According to HSE06, La$_2$CrRu$_3$P$_4$ (space group P$\bar{4}$m2, tetragonal) has an average DOS within approximately ±0.2 eV of the Fermi level of 0.347 states/eV per atom, a spin polarization P close to the Fermi level of 1.61 % and a maximum spin magnetic moment on a single atom of 3.353 μB.

At the PBEsol+DMFT level, TiTaMoCo (space group Imm2, orthorhombic) shows a largest screened d-shell local moment in the paramagnetic phase of 0.519 μB, a maximum equal-time d-shell moment of 1.738 μB and a mass enhancement m*/m of 1.468.

At the PBEsol+DMFT level, Hf$_2$Ni$_2$GaBi (space group P$\bar{4}$m2, tetragonal) (lattice fixed to that of Hf$_2$Pt$_2$GaBi) shows a largest screened d-shell local moment in the paramagnetic phase of 0.017 μB and a maximum equal-time d-shell moment of 1.015 μB.

According to HSE06, Ag$_2$HgSiOTe$_3$ (space group Cm, monoclinic) has a computed E$_g$^dir of 1.330 eV and a hole eff. mass (directional harmonic avg.) of 0.419 m_e.

At the PBEsol level, ordered MgAu$_5$Al$_{0.5}$Ga$_{0.5}$ (space group P$\bar{4}$m2, tetragonal) shows a ΔE$_f$ of -0.3 eV per atom.

At the v2-sregTM level, FePtNi$_2$ (space group P4/mmm, tetragonal) shows an average DOS within approximately ±0.2 eV of the Fermi level of 0.752 states/eV per atom, a spin polarization P close to the Fermi level of -57.04 % and a maximum spin magnetic moment on a single atom of 3.082 μB.

At the HSE06 level, YbPd$_2$ (space group Fd$\bar{3}$m, cubic) (remark: 4f levels left out) shows a computed energy gap of 0.0 eV.

In experiments on ScSb (Fm-3m), the bulk modulus is 58 GPa (powder, synchrotron X-ray diffraction under pressure). According to PET-OMat-S (machine-learned potential), scandium antimonide (space group P2$_1$3, cubic) has a bulk modulus B$_0$ of 67 GPa.